Computed values

formula	space group	method	result	lab value
CuBS<sub>2</sub>	No. 4	r²SCAN	electrons per atom (filled shells, Cu 3d) 9.7; band centre from the valence band top (filled shells, Cu 3d) -2.01 eV; electrons per atom (filled shells, B 2p) 2.3; electrons per atom (filled shells, S 3p) 4.5; band centre from the valence band top (filled shells, S 3p) -4.25 eV	-
C<sub>15</sub>H<sub>22</sub>O<sub>3</sub>	No. 1	r2SCAN+rVV10	bulk over shear modulus 1.90; longitudinal sound speed 4.03 km/s; transverse sound speed 2.24 km/s; mean sound speed 2.50 km/s; Debye temperature 368 K; minimum lattice thermal conductivity 1.2 W/(m K)	-
Ba5Ag2F12	C2/m	r²SCAN	mean Bader basin volume (Ag) 20.1 Å³; mean Bader basin volume (Ba) 25.4 Å³; mean Bader basin volume (F) 16.8 Å³	-
Rh<sub>9</sub>Ni<sub>2</sub>Co	No. 123	r²SCAN	formation energy 0.02 eV per atom	-
Ta3WMo8	Immm	r²SCAN	width of hyperbolic range 0.00 eV; mean interband ε2 from 800 to 2500 nm 37	-
γ-trisilicon tetranitride	No. 227	GW (G0W0@r2SCAN)	calculated band gap 5.45 eV	band gap 4.8 eV (cubic spinel, powder, soft X-ray absorption and emission spectroscopy)
KRhF4	C2/c	r2SCAN shifted to the HSE06 gap	refractive index at 589 nm (nearly perpendicular to the bc plane) 1.70; refractive index at 589 nm (at 4° from c) 1.80; refractive index at 589 nm (along b) 1.82	-
MgCuRbCl<sub>6</sub>	No. 5	r2SCAN+rVV10	electron mass (along b) 1.3 m_e; electron mass (at 3° from [101]) 13 m_e; electron mass (at 7° from [10−1]) 44 m_e	-
CaNi<sub>2</sub>FeP<sub>3</sub>O<sub>12</sub>	No. 74	r2SCAN+U	field gradient Vzz (Ca) 2.02 ×10²¹ V/m²; field gradient's asymmetry (Ca) 0.94; quadrupole coupling size (Ca) 2.00 MHz; highest NQR line (Ca) 0.387 MHz; field gradient Vzz (Ni) 0.39 ×10²¹ V/m²; field gradient's asymmetry (Ni) 0.73	-
Rh<sub>7</sub>Ni	No. 225	r²SCAN	unscreened plasma energy of free electrons 8.29 eV; lowest plasmon 8.95 eV; plasmonic quality −ε1/ε2 at 633 nm 1.2; sunlight absorbed by an opaque piece 17 %; daylight through a 10 nm film 12 %; mean interband ε2 from 800 to 2500 nm 65	-
GaHfRh<sub>2</sub>	No. 123	r²SCAN	field gradient Vzz (Rh) -3.24 ×10²¹ V/m²; field gradient's asymmetry (Rh) 0.43; field gradient Vzz (Hf) -4.75 ×10²¹ V/m²; field gradient's asymmetry (Hf) 0.00; quadrupole coupling size (Hf) 387 MHz; highest NQR line (Hf) 82.9 MHz	-
Fr3PtO4	I4/mmm	r²SCAN	electrons per atom (filled shells, Pt 5d) 7.4; band centre from the valence band top (filled shells, Pt 5d) -4.36 eV; electrons per atom (filled shells, O 2p) 5.0; band centre from the valence band top (filled shells, O 2p) -2.31 eV	-